Formula  Space group  Case  Functional  Mean atomic volume [Å^3/atom]  experimental value
PdPt3SiGe3  Pm  -  PBE  16.6  -
TiGe2O6  C222  -  AM05  17.7  -
As₃Ca₅H  P6₃/mcm, no. 193  (0001) biaxial strain, ε = +2%  PBEsol  22.8  -
zinc-blende CdS  -  at 4 gigapascals  r2SCAN  24.0  CdS (F-43m) at ambient pressure: volume 24.81 Å³/atom (diffraction)
GeN₄Si₂  Pm, no. 6  (001) biaxial strain, ε = -1.2%  PBEsol  10.9  -
TaNb3C4  P-6m2  +1.6% biaxial strain in the (0001) plane  CHGNet 0.3.0 (machine-learned potential)  13.7  -
BaCo₂Ge₂O₈  P1, no. 1  -  PBE+U  16.7  -
Li2Cu2WS4  I-42m  -  PET-OMat-S (machine-learned potential)  18.4  -